When a sheet of SnPb3O4 [I4mm] (1 layer) is calculated with rVV10 (remark: doubtful), the electron affinity is 2.15 eV.

We ran PBE+D3(BJ) on ordered W1.5Mo0.5S3O [Cm] and found that its theoretical energy gap is 0.80 eV.

When a (100) film of ZrO2 (with a thickness of about 7 Å) is calculated with DFT (PBE), the theoretical minimum direct band gap is 3.646 eV.

We ran DFT-LDA on Be4Se3S [P-43m] and found that its theoretical largest energy gap near the Fermi level is 2.419 eV and its theoretical E_gap (HOMO-LUMO) is 2.419 eV.

We ran DFT (PBEsol) on a neutral Al vacancy (site 3 of 4) in BAlSbAs [P1] (48-atom cell, from the pure elements) and found that its formation energy is 1.48 eV.

When CaY2Te2Se2 [P2/m] is calculated with vdW-DF-cx, the E_form is -1.80 eV atom⁻¹.

When the (11-20) face of PtHg2GaPb2 [R-3m] (slab thickness = 9.5 Å) is calculated with DFT (PBEsol), the electronic density of states near the Fermi level (within about 0.2 eV) is 0.413 states/eV per atom.

When rhombohedral Bi2Te3 [R-3m] is calculated with r2SCAN+D3(BJ), the E_form is -0.27 eV atom⁻¹. As measured, it has a formation enthalpy of -79 kJ/mol, or -0.164 eV/atom (trigonal).

When the (010) surface of Co2AsSb [Cm] (5.5 Å film) is calculated with DFT (PBEsol), the work function φ is 4.73 eV.

When AlGaO3 [R-3] is calculated with PBE+D3, the theoretical energy gap is 3.54 eV. In experiments on AlGaO3 (alloy, R-3c), the band gap is 6.45 eV (film, XPS energy-loss onset).

When the neutral V_Ge defect (site 1 of 2) in ordered Ge2.5Si0.5N4 [I-4] (calculated in a cell of 28 atoms) is calculated with DFT (PBEsol), the theoretical largest energy gap near the Fermi level is 1.351 eV and the theoretical E_gap (HOMO-LUMO) is 0.000 eV.

When the Ge_Ga defect (site 1 of 2) in ordered Ga0.8Al0.2Bi [Cm] (1 of 12 replaced) is calculated with DFT (PBEsol), the electronic density of states near the Fermi level (within about 0.4 eV) is 0.140 states/eV per atom.

When the (11-20) surface of BeZnO2 [P3m1] (8.9 Å film) is calculated with DFT-LDA, the ionization potential is 6.34 eV.

When the (11-20) surface of WC-type TaC [P-6m2] (9.1 Å film) is calculated with RPBE, the electronic density of states near the Fermi level (within about 0.2 eV) is 0.544 states/eV per atom.

We ran DFT-LDA on C substituting for N (next to 2 Al) in YScAl4N6 [Cm] (5.56% C) and found that its theoretical largest energy gap near the Fermi level is 1.825 eV and its theoretical E_gap (HOMO-LUMO) is 0.223 eV.

When δ-HfN is calculated with DFT (PBEsol), the electronic density of states near the Fermi level (within about 0.2 eV) is 0.304 states/eV per atom and the average v_F is 11.02 10⁵ m/s.

When K3AgCrSeO8 [P3m1] is calculated with DFT (PBE), the mean electronic dielectric constant ε_∞ is 3.270, the static refractive index n(0) averaged over directions is 1.808 and the signed birefringence (n_ε − n_ω) is -0.050.

When NiGe [R-3m] is calculated with SevenNet-0 (machine-learned potential), the E_form is -0.17 eV atom⁻¹.

We ran PBE+D3(BJ) on In9Al2GaTe3Se9 [P31m] and found that its bulk modulus K is 26 GPa.

When the (11-20) face of AgAl3 [P-6m2] (slab thickness = 10.1 Å) is calculated with DFT-LDA, the work function φ is 4.11 eV.

When AlBN2 [P3m1] is calculated with HSEsol, the theoretical energy gap is 5.48 eV.

When ordered Hf0.5Ti0.5Si [Pmn2_1] is calculated with DFT (PBEsol), the electronic density of states near the Fermi level (within about 0.4 eV) is 0.345 states/eV per atom.

When the (010) surface of Ti3SeS2 [Cm] (6.5 Å film) is calculated with r2SCAN meta-GGA (remark: doubtful: it includes the strain energy of another functional's geometry), the surface energy is 1.55 J m⁻².

We ran PBE+D3(BJ) on Ta2PdS6 [C2/m] and found that its E_form is -0.97 eV atom⁻¹.

We ran PBE+D3 on the (010) surface of Rb2S [Pnma] (7.6 Å film) and found that its theoretical minimum direct band gap is 1.644 eV.

When the (010) surface of M-type LuTaO4 [C2/c] (16.3 Å film) is calculated with DFT (PBE), the electron affinity is 3.66 eV.

We ran rev-vdW-DF2 on In2Al3B3N8 [Pm] and found that its E_form is -0.77 eV atom⁻¹.

We ran r2SCAN+rVV10 on a sheet of AlCl3 [C2/m] (thickness of 3 layers) and found that its electron affinity is 2.24 eV.

When CaSbAsO6 [P312] is calculated with r2SCAN+D3(BJ), the average volume per atom is 12.3 Å³ per atom.

We ran r2SCAN meta-GGA on RuIrO4 [Cmmm] and found that its electronic density of states near the Fermi level (within about 0.2 eV) is 0.432 states/eV per atom.

When InAl2N3 [Cm] is calculated with DFT (PBE), the crystal density is 4.768 g/cm^3, the average nearest-neighbour interatomic distance is 1.944 Å, the length of lattice vector a is 12.08 Å, the unit-cell parameter b is 3.255 Å, the unit-cell parameter c is 7.723 Å and the conventional-cell β is 104.7 deg.

When a neutral Ag-on-S antisite in Ag2GaAlS4 [I-4] (32-atom cell) is calculated with DFT (PBEsol), the mean radial displacement of the defect's first coordination shell (positive outward) is 0.239 Å and the greatest distance moved by any host atom is 0.669 Å.